{"formula": "AcGe", "sg": "Cmcm, no. 63", "xc": "DFT (r2SCAN)", "V/N [Å3/atom]": 30.3}
{"formula": "PtHgZn", "sg": "I4mm, no. 107", "xc": "r2SCAN+rVV10", "V/N [Å3/atom]": 16.6}
{"formula": "delafossite CuAlO2", "sg": "R-3m", "xc": "r2SCANh", "V/N [Å3/atom]": 9.8, "experimental value": "volume = 10.04 Å³/atom (diffraction)"}
{"formula": "MgAu4Zn3", "sg": "R-3m", "xc": "DFT (r2SCAN)", "V/N [Å3/atom]": 16.0}
{"formula": "GeNbSbO6", "sg": "P3, no. 143", "xc": "r2SCAN+rVV10", "V/N [Å3/atom]": 13.0}
{"formula": "montroydite (mercury(II) oxide)", "sg": "Pnma, no. 62", "xc": "r2SCAN+U", "V/N [Å3/atom]": 16.7, "experimental value": "volume = 16.07 Å³/atom (diffraction)"}
{"formula": "CoAsTe", "sg": "P2_1/c, no. 14", "xc": "r2SCAN+rVV10", "V/N [Å3/atom]": 18.2}
{"formula": "Na2S3 (sodium trisulfide)", "sg": "Cm, no. 8", "xc": "r2SCAN+rVV10", "V/N [Å3/atom]": 21.9}
{"formula": "InMo3Se6", "sg": "Amm2, no. 38", "xc": "DFT (r2SCAN)", "V/N [Å3/atom]": 25.7}
{"formula": "Mg3MoO6", "sg": "R3, no. 146", "xc": "hybrid DFT (HSE06)", "V/N [Å3/atom]": 10.4}
{"formula": "PaNb3O10", "sg": "P6mm, no. 183", "xc": "r2SCAN+rVV10", "V/N [Å3/atom]": 13.5}
{"formula": "B1 lithium chloride", "xc": "DFT (r2SCAN)", "V/N [Å3/atom]": 16.7, "experimental value": "volume = 17.00 Å³/atom (diffraction)"}
{"formula": "Li2TlAl", "sg": "F-43m, no. 216", "xc": "DFT (r2SCAN)", "V/N [Å3/atom]": 18.0}
{"formula": "Cu8H", "sg": "P-3m1, no. 164", "xc": "r2SCAN+rVV10", "V/N [Å3/atom]": 10.3}
{"formula": "B2NOF7", "sg": "P1, no. 1", "xc": "r2SCAN+rVV10", "V/N [Å3/atom]": 11.7}
{"formula": "Li5Ni4GaTi2O12", "sg": "C2, no. 5", "xc": "DFT (r2SCAN)", "V/N [Å3/atom]": 8.7}
{"formula": "Tl2CdSnTe4", "sg": "I-42m, no. 121", "xc": "DFT (r2SCAN)", "V/N [Å3/atom]": 34.0, "experimental value": "volume = 32.02 Å³/atom (175 K, diffraction)"}
{"formula": "Ni2CdIn", "sg": "Fm-3m, no. 225", "xc": "DFT (r2SCAN)", "V/N [Å3/atom]": 14.8}
{"formula": "InBi3", "sg": "P4/nmm, no. 129", "xc": "r2SCAN+rVV10", "V/N [Å3/atom]": 34.7}
{"formula": "MoTe2 (molybdenum ditelluride)", "sg": "R-3m, no. 166", "xc": "r2SCAN+rVV10", "V/N [Å3/atom]": 26.0, "experimental value": "MoTe2 (P63/mmc): volume = 24.96 Å³/atom (diffraction)"}
{"formula": "Zr3S4", "sg": "I4_132, no. 214", "xc": "DFT (r2SCAN)", "V/N [Å3/atom]": 19.7}
{"formula": "CsBiO3", "sg": "Pm-3m, no. 221", "xc": "DFT (r2SCAN)", "V/N [Å3/atom]": 16.3}
{"formula": "SrBeSi", "sg": "P6_3/mmc, no. 194", "xc": "DFT (r2SCAN)", "V/N [Å3/atom]": 21.6}
{"formula": "Ge2Te3", "sg": "R-3, no. 148", "xc": "r2SCAN+rVV10", "V/N [Å3/atom]": 33.9}
{"formula": "CuVO3", "sg": "R3c, no. 161", "xc": "r2SCAN+U", "V/N [Å3/atom]": 10.0}
{"formula": "Au4SiSe4", "sg": "I-42m, no. 121", "xc": "r2SCAN+rVV10", "V/N [Å3/atom]": 23.7}
{"formula": "Tl2ZnTe2", "sg": "Ibam, no. 72", "xc": "DFT (r2SCAN)", "V/N [Å3/atom]": 34.1}
{"formula": "Ru3RhSb9Te3", "sg": "R3, no. 146", "xc": "DFT (r2SCAN)", "V/N [Å3/atom]": 25.4}
{"formula": "Hf2TiO3", "sg": "P-62m, no. 189", "xc": "DFT (r2SCAN)", "V/N [Å3/atom]": 11.7}
{"formula": "Bi2FeScO6", "sg": "P2_1, no. 4", "xc": "DFT (r2SCAN)", "V/N [Å3/atom]": 13.1}
{"formula": "Sc2IrPt", "sg": "Fm-3m", "xc": "DFT (r2SCAN)", "V/N [Å3/atom]": 17.1}
{"formula": "B2O3 (boron trioxide)", "sg": "Ia-3, no. 206", "xc": "DFT (r2SCAN)", "V/N [Å3/atom]": 17.7, "experimental value": "B2O3 (P3121): volume = 9.05 Å³/atom (diffraction)"}